First-principles data

crystal & space group & system & functional & remark & calculated smallest direct gap [eV] & experiment \\
\hline
BiP$_{4}$TaO$_{10}$ & Pc & - & r2SCAN & - & 1.657 & - \\
WMoS$_{4}$ & P$\bar{6}$m2 & 4.5 GPa & B3LYP & - & 2.647 & WMoS4 (alloy, P63/mmc) at ambient pressure: smallest direct gap 1.85 eV (photoluminescence) \\
InAlN$_{2}$ & P3m1 & in the InGaN$_{2}$ lattice & HSE06+D3(BJ) & - & 1.627 & Al0.5In0.5N (alloy, wurtzite, P63mc): optical gap 2.56 eV (film, sputtered on sapphire, degenerate n-type 10^20-10^21 cm-3, Burstein-Moss shifted) \\
cinnabar-type mercuric oxide & - & - & PBE+D3(BJ) & doubtful & 1.293 & - \\
WMoS$_{2}$Se$_{2}$ & P$\bar{6}$m2 & - & rev-vdW-DF2 & - & 0.541 & WMoS2Se2 (alloy, P63/mmc): optical gap 1.74 eV (nanostructure, UV-Vis absorbance) \\
Al4N3P & Pm & +1.5% biaxial strain in the (001) plane, other dimensions held & LDA & - & 0.448 & - \\
Li5NCl2 & R-3m & at 6 GPa & LDA & - & 2.726 & - \\
Pb$_{3}$ZrTi$_{2}$O$_{9}$ & Pm & biaxial ε$_{∥}$ = +2.25%, (001) plane & r2SCAN & - & 2.610 & - \\
Li$_{4}$Cl$_{3}$Br & C2/m & - & HSE06@PBE & - & 6.842 & - \\
LaYNb2O8 & P2 & -0.75% biaxial strain in the (100) plane & HSE06@PBE & - & 5.716 & - \\
zinc blende magnesium telluride & - & - & PBE+D3(BJ) & - & 2.589 & band gap 3.5 eV (quoted in the Experimental column of Table 1) \\
Li$_{2}$Al$_{2}$Se$_{3}$Te & C2 & - & mBJ & - & 3.621 & - \\
Sc$_{3}$In$_{2}$N$_{5}$ & I4/mmm & - & PBE & - & 0.587 & - \\
tetragonal perovskite lead titanate & - & +3% [110] uniaxial strain & PBEsol0 & - & 4.540 & - \\
Cs$_{2}$FeCdC$_{6}$N$_{6}$ & Fm$\bar{3}$m & - & HSE06 & - & 5.795 & - \\
YTaO4 & Pmn21 & - & PBE & - & 4.567 & YTaO4 (C2/c): optical gap 5.0 eV (single crystal, absorption edge from Tauc plots of polarized transmittance) \\
alpha-SnO & P4/nmm & +3.6% biaxial strain in the (001) plane & PBE+D3(BJ) & - & 1.859 & unstrained SnO (P4/nmm): smallest direct gap 2.5 eV \\
CeRu4P12 & Im-3 & - & HSE06 & - & 1.480 & band gap 0.09 eV (filled skutterudite, resistivity) \\
zirconia (ZrO$_{2}$) & P4$_{2}$/nmc & biaxial ε$_{∥}$ = +2%, (001) plane & PBE & - & 3.759 & ZrO2 (tetragonal, P42/nmc): smallest direct gap 5.87 eV (film, nanostructure, 5 nm layers in Al2O3 nanolaminate, Al2O3 absorption subtracted, optical transmission and reflection) \\
Cu2InGaO4 & P-3m1 & at 12 GPa & GW (G₀W₀@PBE) & - & 2.545 & - \\
Sc2In2AlGaN6 & Pm & - & r2SCAN & - & 2.175 & - \\
Sn$_{3}$CdO$_{4}$ & C2/m & - & PBE0 & - & 2.648 & - \\
scandium tantalate (ScTaO$_{4}$) & P2$_{1}$ & biaxial ε$_{∥}$ = +1.5%, (100) plane & LDA & - & 3.119 & - \\
Sr$_{3}$HfZr$_{2}$O$_{9}$ & Cmmm & - & r2SCAN & - & 4.287 & - \\
Ba$_{2}$ZrSnO$_{6}$ & P4/mmm & - & WC & - & 3.544 & BaZr0.5Sn0.5O3 (alloy, Pm-3m): band gap 4.2 eV (UV-vis diffuse reflectance at room temperature) \\
Ti$_{2}$S$_{3}$Se & - & ultrathin sheet, uniaxial ε = -2% along the shortest lattice translation & r2SCAN & - & 0.321 & - \\
zinc blende aluminum arsenide & - & biaxial ε$_{∥}$ = +0.8%, (110) plane & PBE0@PBE & - & 3.290 & unstrained AlAs (zinc blende, F-43m): smallest direct gap 3.03 eV (300 K) \\
GaAlO$_{3}$ & R32 & - & revTPSS & - & 4.267 & GaAlO3 (alloy, R-3c): band gap 6.45 eV (film, XPS energy-loss onset) \\
GeSnO$_{3}$ & Pm$\bar{3}$m & - & PBE & - & 2.166 & - \\
WMoO6 & Pc & - & rSCAN & - & 2.044 & - \\
CdHg2Zn3Se6 & Cm & - & HSE06@PBE & - & 1.077 & - \\
BST50 (BaSrTi$_{2}$O$_{6}$) & Imm2 & +1.2% [100] uniaxial strain & PBEsol & - & 2.064 & BaSrTi2O6 (alloy, Pm-3m): smallest direct gap 3.96 eV (film, optical transmittance) \\